First-principles data

| Formula | Space group | Case | Theory | Result | measured |
|---|---|---|---|---|---|
| MnZn | Pm-3m | - | GGA-PBE | largest spin moment on one atom 2.946 μB | Mn0.50Zn0.50 (alloy, β1, CsCl type, Pm-3m): ordered moment = 3.4 μB (for Mn, canted, total Mn moment, neutron diffraction) |
| Li6SiWTe8 | P-42m, #111 | under biaxial strain of +0.8% in the (001) plane | PET-MAD-S 1.6 (machine-learned potential) | energy relative to the unstrained cell 0.238 meV/atom; mean in-plane stress, positive in tension 0.134 GPa | - |
| In2GaAlS6 | R3, #146 | - | GGA-PBEsol | hole mass (harmonic mean over directions) 0.652 m_e | - |
| CoCu3 | R-3m | - | MACE-MPA-0 (machine-learned potential) | elastic constant C44 45.11 GPa; Poisson's ratio (Hill average) 0.325; longitudinal speed of sound in a polycrystal 4.897 km/s; transverse speed of sound in a polycrystal 2.491 km/s; elastic Debye temperature 366.3 K | - |
| 1T-TiSe2 | P-3m1, #164 | under biaxial strain of -3.6% in the (0001) plane | LDA | volume 18.8 Å³/atom | unstrained TiSe2 (P-3m1): volume = 21.60 Å³/atom (diffraction) |
| VMoN2 | P-3m1, #164 | under biaxial strain of +1.5% in the (0001) plane | LDA | theoretical band gap 0.00 eV | - |
| In2Al2PSb3 | Pmm2, #25 | - | GGA-PBE | formation energy -0.17 eV/atom | - |
| HfV2TiO8 | Cmm2, #35 | - | PET-OMat-S (machine-learned potential) | volume 11.0 Å³/atom | - |